First-principles data

Calculations on the stannite Cu2ZnSiS4(102) surface [I-42m] with DFT (r2SCAN) yield a surface energy of 0.60 J/m2.
With r2SCAN+rVV10, we obtain for the (120) surface of AgMg2GaS4 [Pmn21] a surface energy of 0.65 J/m2.
With r2SCAN+D4, we obtain for the Cu2ZrCl6(021) surface [P1] a surface energy of 0.13 J/m2.
Calculations on Hf4RhCu [Cmmm] with r2SCAN+rVV10 yield a bulk modulus of 148 GPa.
Calculations on SrCu4Ga2 [I4/mmm] with DFT (r2SCAN) yield a magnetic moment of 0.00 μB/atom.
With r2SCAN+rVV10, we obtain for Ag2CdSiTe4 [I-42m] a volume of 31.0 Å³/atom.
Calculations on the Zn5TeSe4(120) surface [I-4] with DFT (r2SCAN) yield a surface energy of 0.39 J/m2.
Calculations on RbLuSe2 [R-3m] with DFT (r2SCAN) yield a bulk modulus of 41 GPa.
Calculations on LiScO2 [I4_1/amd] with DFT (r2SCAN) yield a volume of 10.1 Å³/atom.
Calculations on ilmenite-type MgGeO3 [R-3] with DFT (r2SCAN) yield a bulk modulus of 188 GPa. In experiments on it, the bulk modulus is 180 GPa (single crystal, high-pressure single-crystal X-ray diffraction).
With DFT (r2SCAN), we obtain for the TiNbN2(110) surface [P4/mmm] (remark: on (110), with the saddle 0.03 eV below the gas) a barrier to splitting gaseous NH3 in r2SCAN of 0.00 eV.
With r2SCAN, against HSE06's band edges, we obtain for a Tl-on-Si substitution in beta-Si3N4 [P6_3/m] a defect's acceptor level, above the valence-band top of 1.07 eV, a defect's deepest level, from the nearer band edge of 1.07 eV, a peak of the defect's emission of 3.93 eV and a defect's classical barrier to capture of 4.96 eV.
With DFT (r2SCAN), we obtain for the Nb4FeP(312) surface [I422] a surface energy of 2.51 J/m2.
With DFT (r2SCAN), we obtain for YbCl2 [Pbca] a magnetic moment of 0.00 μB/atom.
With DFT (r2SCAN), we obtain for Zr9O2N4 [C2/m] a volume of 14.5 Å³/atom.
Calculations on CaNi5Si3 [Cmcm] with DFT (r2SCAN) yield a bulk modulus of 149 GPa.
Calculations on ZnSb2F8 [C2/m] with DFT (r2SCAN) yield a formation energy of -2.48 eV/atom.
Calculations on ScMg2 [Cmcm] with DFT (r2SCAN) yield a bulk modulus of 46 GPa.
With r2SCANh, we obtain for Ba16TiSn7O32 [C2/m] a theoretical band gap with spin-orbit coupling of 4.53 eV, a density of 6.58 g/cm³ and an energy above competing phases of 3 meV/atom.
Calculations on ZnAu2AlF7 [Imma] with DFT (r2SCAN) yield a volume of 12.9 Å³/atom.
Calculations on Cu5Nb24S40 [Cm] with DFT (r2SCAN) yield a volume of 18.3 Å³/atom.
With DFT (PBEsol), we obtain for the MgPd2Ag(100) surface [I4/mmm] a surface energy of 1.45 J/m2.
Calculations on Mg8Hg4Zn4SeS15 [Cm] with r2SCANh yield a theoretical band gap of 2.70 eV.
Calculations on the SrCa23Ti4O32(001) surface [Cmmm] with DFT (r2SCAN) yield a surface energy of 0.68 J/m2.
With DFT (r2SCAN), we obtain for CsMn2P2 [I4/mmm] a volume of 24.4 Å³/atom. Experiment gives it a volume of 23.87 Å³/atom (diffraction).
Calculations on rhombohedral Sb2Se3 with optB86b-vdW yield a magnetic moment of 0.00 μB/atom.
Calculations on Sr3PtBi2 [Pnma] with r2SCAN+rVV10 yield a shear modulus of 23 GPa and a Young's modulus of 57 GPa.
With DFT (r2SCAN), we obtain for the Fe3Si2(02-21) surface [R-3m] a work function of 4.74 eV.
Calculations on the C14 SrMg2(10-12) surface [P6_3/mmc] with DFT (r2SCAN) yield a surface energy of 0.65 J/m2.
Calculations on the Sc3InN2(0001) surface [P6_3/mmc] with DFT (r2SCAN) yield a surface energy of 1.67 J/m2.
With DFT (r2SCAN), we obtain for Sc2RhIn [P4/mmm] a formation energy of -0.79 eV/atom.
Calculations on NdCu2Ge2 [I4/mmm] with DFT (r2SCAN) yield a bulk modulus of 107 GPa.